Simulation summary

Calculations on the (121) surface of orthorhombic Cu$_4$Er$_3$Ge$_4$ (Immm) with RPBE yield a hydrogen adsorption energy calculated with the RPBE functional of -0.33 eV, a sulfur adsorption energy calculated with the RPBE functional of -1.98 eV and a hydrogen adsorption energy minus sulfur adsorption energy calculated with the RPBE functional of 1.66 eV.
Calculations on rhombohedral Bi$_2$Pb$_2$Ba (R-3m) with r2SCAN+rVV10 yield a density ρ of 8.52 g/cm3, a formation energy ΔE$_{cp}$ relative to the most competing phases of -1 meV/atom, a cohesive energy per atom of 3.20 eV per atom and a density of states at the Fermi level of 0.04 per eV per atom.
With r2SCAN, we obtain for rhombohedral AgAsO$_3$ (R-3) a density ρ of 6.41 g/cm3, a formation energy ΔE$_{cp}$ relative to the most competing phases of -25 meV/atom and a cohesive energy per atom of 3.81 eV per atom.
Calculations on the (100) surface of monoclinic ZrSe$_3$ (P2$_1$/m) with r2SCAN+D4 yield a VBM depth below vacuum of 5.16 eV.
With RPBE, we obtain for the (010) surface of CuSn2As3 (Cc) a vacuum work function of 4.52 eV.
Calculations on orthorhombic ZrP$_2$S$_7$ (Fddd) with HSE06 yield a theoretical band-gap energy of 2.51 eV.
Calculations on rhombohedral Zr$_3$Y$_5$N$_8$ (R-3m) with LDA yield a theoretical band-gap energy of 0.00 eV.
Calculations on the (113) surface of triclinic Cu$_{13}$Ge$_2$ (P-1) with the study of adsorption in HSE06 (starting from r2SCAN's structures) yield an E$_{ads}$ of COOH (HSE06) of -0.13 eV, a COOH adsorption energy minus HCOO adsorption energy with the HSE06 hybrid functional of 0.935 eV and an E$_{ads}$ of HCOO (HSE06) of -1.07 eV.
Calculations on the (10-2) surface of monoclinic Ta$_3$ScO$_9$ (P2$_1$/m) with r2SCAN+rVV10 yield a semilocal EA of 4.15 eV and an E$_{vac}$ − E$_{VBM}$ (semilocal DFT) of 8.01 eV.
In experiments on BaIF (P4/nmm), the bulk modulus is 36 GPa (powder, high-pressure X-ray diffraction). Calculations on PbFCl-type BaIF with r2SCAN yield a compression modulus of 29 GPa.
Calculations on Hg8Zn3CoTe12 (P1) with r2SCAN+rVV10 yield a compression modulus of 46 GPa.
With r2SCAN, we obtain for the (20-21) surface of trigonal Ba$_3$Si$_6$O$_9$N$_4$ (P3) a surface formation energy of 1.40 J m⁻².